Calculated properties

Q: What does hybrid DFT (HSE06) give for Zn2AlO2N (Cmc21)?
A: The calculated lowest direct bandgap is 3.31 eV.

Task: estimate the hybrid DFT (HSE06) result for B3 OZn (temperature: 300).
Answer: HSE06 BTE lattice thermal conductivity κL in the best-conducting direction at 300 K 59.70 W/(m K), average isotopically pure lattice thermal conductivity at 300 K (BTE, HSE06) 66.98 W/(m K), relative contribution of four-phonon processes to the scattering of heat-carrying modes at 300 K, from the Boltzmann transport equation with HSE06 11.4 %, κ-weighted median phonon MFP (HSE06, BTE, 300 K) 152.6 nm, BTE-calculated a-axis lattice thermal conductivity κL at T = 300 K at the HSE06 level 59.70 W/(m K) and κ_lat along the b axis at 300 K from the phonon Boltzmann equation in HSE06 59.70 W/(m K)
Experiment gives OZn (wurtzite, P63mc) a thermal conductivity of 60 W/(m K) (in the basal plane).

Q: What does Boltzmann equation in r²SCAN give for monoclinic In8O19Ra8 (Cm, No. 8)?
A: The r2SCAN BTE coherent share of κ_lat at 300 K is 27.12 %, the max/min LTC anisotropy at 300 K (DFT-r2SCAN + BTE) is 1.53, the r2SCAN BTE phonon thermal conductivity κph in the direction of poorest heat conduction at 300 K is 1.19 W/(m K), the mean fractional phonon linewidth at T = 300 K from r²SCAN Boltzmann transport calculations is 4.32 % and the lattice thermal conductivity (κxx + κyy + κzz)/3 at 300 K in r2SCAN is 1.5 W/(m K).

Q: What does DFT (r2SCAN) give for the (110) surface of tetragonal Rh8Ru (I4/mmm, No. 139)?
A: The E_vac − EF is 5.01 eV.

Task: estimate the a thermal average over PBEsol's bands (fitted to HSE06's) result for defect chalcopyrite CdGa2Se4.
Answer: HSE06 conductivity effective mass of electrons 0.181 m_e

Q: What does DFT (PBEsol) give for orthorhombic ordered Sn0.875Ge0.125O2 (Immm, No. 71) (temperature: 300)?
A: The phonon thermal conductivity κph in the best heat-conducting direction at 300 K (Boltzmann transport, PBEsol functional) is 24.90 W/(m K), the PBEsol-BTE mean phonon thermal conductivity at 300 K neglecting phonon-isotope scattering is 22.91 W/(m K), the four-phonon scattering fraction for heat-carrying phonons at 300 K (BTE, PBEsol) is 4.9 %, the PBEsol BTE phonon MFP at 50% thermal conductivity accumulation at 300 K is 64.4 nm, the κ_lat (a axis, 300 K, PBEsol BTE) is 21.31 W/(m K) and the lattice thermal conductivity along the b axis at 300 K from the Boltzmann transport equation with PBEsol is 20.16 W/(m K).

Task: estimate the r²SCAN, with independent particles result for orthorhombic Ag4BaGa2 (Cmmm, No. 65).
Answer: film k at 193 nm 1.45 and n_film(193 nm) 0.97

Task: estimate the DFT (r2SCAN) result for the (100) surface of orthorhombic Ge4LiSc4 (Pnma, No. 62).
Answer: E_surf 1.17 J m⁻²

Q: What does DFT (r2SCAN) give for Ba5Al9 (R-3m)?
A: The volume is 27.9 A^3/atom.

Task: estimate the MS2 result for hexagonal In3Mg2Pd3 (P63/mcm, No. 193).
Answer: volume 18.2 A^3/atom

Q: What does r²SCAN+rVV10 give for the (100) surface of cubic OSbSc3 (Pm-3m, No. 221)?
A: The E_surf is 0.97 J m⁻².

Task: estimate the hybrid DFT (HSE06) result for monoclinic EuI4Sn (P2/c, No. 13).
Answer: calculated lowest direct bandgap 2.69 eV

Q: What does DFT (r2SCAN) give for MgO (F-43m) (remark: without LO-TO splitting)?
A: The highest phonon wavenumber at q = 0 (without LO–TO splitting) is 509 cm-1.
As measured, MgO (rocksalt, Fm-3m) has a highest zone-centre phonon of 396.5 cm⁻¹ (single crystal, 295 K, infrared reflectance).

Task: estimate the r²SCAN+rVV10 result for monoclinic FeSi2Ti2 (C2/m, No. 12).
Answer: hyperbolic window width ΔE 0.00 eV, metric chroma (C*) 3, lightness index L* 76, a* 0.00, CIE 1976 colour parameter b* 3 and lowest plasma energy ħω_p over all polarisations 1.57 eV

Task: estimate the DFT (r2SCAN) result for TiSn2 (Fddd).
Answer: volume 20.9 A^3/atom

Q: What does r²SCAN+D4 give for the (01-15) surface of rhombohedral S3Sb8 (R-3m, No. 166)?
A: The E_vac − EF is 4.43 eV.

Task: estimate the DFT (r2SCAN) result for orthorhombic BaO5Zr2 (Cmcm, No. 63).
Answer: magnetization M 0.00 μB per atom

Q: What does r²SCAN+rVV10 give for tetragonal K2MgSnTe4 (I-42m, No. 121)?
A: The magnetization M is 0.00 μB per atom.

Task: estimate the DFT (r2SCAN) result for the (102) surface of tetragonal FeMn6Rh (P4/mmm, No. 123).
Answer: E_surf 2.07 J m⁻²

Q: What does r²SCAN+U give for knebelite (FeMnO4Si)?
A: The largest local moment is 4.25 μ_B, the saturation magnetisation μ_0M_s is 0.00 T and the energy by which FM order is favored over the best competing order is -22 meV per magnetic atom.

Q: What does r²SCAN+U give for monoclinic Ag2MnO4Zn (P2/m, No. 10) (remark: without scattering by spins)?
A: The lattice thermal conductivity along the a axis at 300 K from the Boltzmann transport equation with r2SCAN+U is 7.34 W/(m K), the b-axis lattice thermal conductivity κl at T = 300 K from Boltzmann transport theory at the r²SCAN+U level is 13.60 W/(m K), the lattice thermal conductivity along the c axis at 300 K (BTE, r2SCAN+U) is 19.36 W/(m K), the lattice thermal conductivity along the most conductive direction at 300 K (BTE, r2SCAN+U) is 20.10 W/(m K) and the directionally averaged isotopically pure lattice thermal conductivity κ_lat at 300 K from the Boltzmann transport equation with r²SCAN+U is 13.85 W/(m K).

Q: What does DFT (r2SCAN) give for ScHfGaGe3 (Amm2)?
A: The magnetization M is 0.00 μB per atom.

Q: What does r²SCAN+rVV10 give for Sr2SnBi2 (P4/mbm)?
A: The calculated band gap is 0.00 eV.

Q: What does hybrid DFT (HSE06) give for monoclinic AsS2Sb2 (C2/m, No. 12) (carriers: electrons)?
A: The effective mass m* of electrons along the axis of smallest mass from the HSE06 hybrid functional is 0.09 m_e, the HSE06 conduction-band effective mass in the heavy-mass direction is 1.41 m_e, the assured conduction-band density of states effective mass at the HSE06 level is 0.44 m_e, the HSE06 Fermi surface complexity factor for electrons is 2.6, the assured Nv*K* for electrons (HSE06) is 2.6 and the smallest HSE06 direct gap between the first and second conduction bands near the band edge is 0.42 eV.

Task: estimate the DFT (r2SCAN) result for ZnInPS (R3m).
Answer: magnetization M 0.00 μB per atom

Q: What does Boltzmann equation in the hybrid HSE06 give for orthorhombic BaTe3Zr (Pnma, No. 62) (remark: k-mesh untested)?
A: The max-to-min anisotropy ratio of the phonon thermal conductivity at 300 K from HSE06 BTE calculations is 2.93, the lowest principal lattice thermal conductivity κ_lat at T = 300 K with the HSE06 hybrid functional is 0.68 W/(m K) and the average lattice thermal conductivity at 300 K from the Boltzmann transport equation (HSE06) is 1.17 W/(m K).

Task: estimate the DFT (r2SCAN) result for the (211) surface of MgZn3Te4 (P-43m).
Answer: E_surf 0.48 J m⁻²

Task: estimate the DFT (r2SCAN) result for sulvanite-type Cu3TaTe4.
Answer: electronic part of the relative permittivity at the r²SCAN level 8.44

Task: estimate the PBEsol, with the gap widened to HSE06's result for tetragonal Mg2P4SiSn (I-4, No. 82).
Answer: ε∞ (scissor-corrected to the HSE06 gap) 8.0 and static dielectric constant ε0 with a scissor correction to the HSE06 gap 10.6

Q: What does DFT (r2SCAN) give for orthorhombic C4FeTb2 (Ibam, No. 72)?
A: The theoretical density is 7.70 g/cm^3, the ΔE vs. competing phases is 2 meV atom⁻¹ and the density of states at the Fermi level is 0.04 per eV per atom.

Q: What does DFT (r2SCAN) give for tetragonal Cs2In7Sb (P-4m2, No. 115)?
A: The Fermi velocity is 6.39 10⁵ m/s, the plasma frequency for light polarized along a is 4.21 eV, the ωp (E ∥ b) is 4.21 eV and the c-axis plasma frequency is 1.47 eV.

Task: estimate the hybrid DFT (HSE06) result for tetragonal CdHgMg2S4 (I-42m, No. 121) (temperature: 300).
Answer: HSE06 BTE lattice thermal conductivity κL in the best-conducting direction at 300 K 5.88 W/(m K), average isotopically pure lattice thermal conductivity at 300 K (BTE, HSE06) 4.98 W/(m K), relative contribution of four-phonon processes to the scattering of heat-carrying modes at 300 K, from the Boltzmann transport equation with HSE06 21.1 %, κ-weighted median phonon MFP (HSE06, BTE, 300 K) 26.0 nm, BTE-calculated a-axis lattice thermal conductivity κL at T = 300 K at the HSE06 level 5.88 W/(m K) and κ_lat along the b axis at 300 K from the phonon Boltzmann equation in HSE06 5.88 W/(m K)